PdZnAl$_{6}$ intermetallic (Pmmm); DFT-LDA; density of states within about 0.2 eV of the Fermi level 0.347 states/eV per atom
SrHgBr$_{3}$ (strontium mercury bromide) (R3c); DFT (r2SCAN); volume 36 Å³/atom
BaHfO$_{2}$S (P4/mmm); DFT (r2SCAN); volume 18 Å³/atom
gallium arsenide; DFT (PBE); volume 24 Å³/atom; vs observed: volume 22.59 Å³/atom (diffraction)
ZrPbS (zirconium lead sulfide) (P4/nmm), at 0.5 GPa; DFT (PBEsol) (remark: doubtful); density of states at the Fermi level 0.372 states/eV per atom
Ni$_{2}$AuInBi intermetallic (P3m1); DFT (PBE); density of states within about 0.2 eV of the Fermi level 0.379 states/eV per atom
rhombohedral boron nitride; GW (G0W0@PBE); calculated smallest direct gap 6.394 eV; vs observed: BN (hexagonal (layered), P63/mmc): smallest direct gap 6.42 eV (film, 300 K, photocurrent excitation spectroscopy)
α-PbO (P4/nmm), -1% biaxial strain in the (001) plane; DFT-LDA; lowest optical phonon at the zone centre (negative if imaginary) 91.38 cm⁻¹
Zr$_{6}$NiZn intermetallic (Pm$\bar{3}$), -1.6% uniaxial strain along [111]; PET-MAD-S 1.6 (machine-learned potential); volume 20 Å³/atom
Ga$_{4}$Se$_{3}$Te$_{3}$ (P2/m); PBE+rVV10L; density of states within about 0.2 eV of the Fermi level 0.357 states/eV per atom
LuScTa$_{2}$O$_{8}$ (lutetium scandium tantalum oxide) (P2), +0.75% uniaxial strain along [001]; DFT (PBE); longest distance from Lu to its first shell of neighbours 2.295 Å; mean transverse strain -0.232 %
ZnGeN2 (P-6m2); r2SCAN+D3(BJ)-ATM; density of states within about 0.2 eV of the Fermi level 0.343 states/eV per atom; mean Fermi velocity 3.519 10⁵ m/s
SnPtS2Se2 (Pm); DFT-LDA; energy of formation -0.5 eV/atom
magnesium arsenide (Pn$\bar{3}$m); PBE0; calculated smallest direct gap 2.274 eV; vs observed: Mg3As2 (cubic, Ia-3): band gap 2.6 eV
hcp Cu (P63/mmc), -1% biaxial strain in the (0001) plane; PET-OMAD-S (machine-learned potential) (remark: without LO-TO splitting); top optical phonon 255 cm-1
lithium tetrabromoaluminate, 2D sheet, on the lattice of LiAlCl4; hybrid DFT (HSE06); ionization energy 7.2 eV
CeTi$_{2}$Ga$_{2}$Sb (cerium titanium gallium antimonide) (P4mm); MACE-MPA-0 (machine-learned potential); elastic constant C11 88.23 GPa; elastic constant C12 59.00 GPa; elastic constant C13 48.03 GPa; elastic constant C33 48.92 GPa; elastic constant C44 -38.03 GPa
MgZnTe$_{2}$ (magnesium zinc telluride) (P3m1), +1.6% biaxial strain in the (0001) plane; DFT (PBEsol) (remark: without LO-TO splitting); top optical phonon 255 cm-1
CsW$_{3}$O$_{9}$ (cesium tungsten oxide) (P6/mmm), +1% uniaxial strain along [0001], other dimensions held; DFT (PBE); density of states within about 0.4 eV of the Fermi level 0.123 states/eV per atom
HfZrSe$_{4}$ (hafnium zirconium selenide) (P2$_{1}$/m); GLLB-SC; hole mass (harmonic mean over directions) 0.534 m_e
VRuO$_{3}$ (vanadium ruthenium oxide) (R32); DFT (PBEsol); density of states within about 0.2 eV of the Fermi level 0.545 states/eV per atom; spin polarisation near the Fermi level 63.16 %; largest spin moment on one atom 0.867 μB
Hf$_{5}$B$_{4}$N (R$\bar{3}$m); MACE-MPA-0 (machine-learned potential); shear modulus (Hill average) 97.37 GPa; Young's modulus (Hill average) 247.4 GPa; elastic constant C11 280.7 GPa; elastic constant C12 105.2 GPa; elastic constant C13 136.1 GPa; elastic constant C33 308.3 GPa
Cd$_{2}$SeTe (R3m), +3% biaxial strain in the (0001) plane, other dimensions held; Stillinger-Weber (force field) (remark: without LO-TO splitting); top optical phonon 228 cm-1
TiMoN$_{2}$ (titanium molybdenum nitride) (P6$_{3}$/mmc), -2% biaxial strain in the (0001) plane; DFT (PBE); volume 10 Å³/atom
VN (Fm-3m), at 9 GPa; LAK (remark: without LO-TO splitting); top optical phonon 362 cm-1
ZnIn intermetallic (Pmma); BLYP (remark: doubtful: it relaxed to a cell whose proportions differ from the given one's by over 8%); density of states within about 0.2 eV of the Fermi level 0.402 states/eV per atom; mean Fermi velocity 10.58 10⁵ m/s
Mg$_{3}$PdCu$_{8}$ intermetallic (P$\bar{4}$m2); MACE-MPA-0 (machine-learned potential); energy of formation -0.2 eV/atom
Nb3W3C2N4 (Cm); SevenNet-0 (machine-learned potential) (remark: without LO-TO splitting); top optical phonon 645 cm-1
In3AlAs4 (Cm), Cm order with 46% unlike pairs; DFT (PBE); energy of formation -0.3 eV/atom
Zn$_{2}$STe (P3m1), -0.75% biaxial strain in the (11-20) plane; HSE06@PBE; calculated smallest direct gap 1.087 eV
Sn$_{4}$GeS$_{5}$Se$_{5}$ (P3m1), -4.5% biaxial strain in the (0001) plane; PBE+D3(BJ); calculated band gap 0.0 eV
AgAlSSe (Cc); DFT-LDA; energy of formation -0.7 eV/atom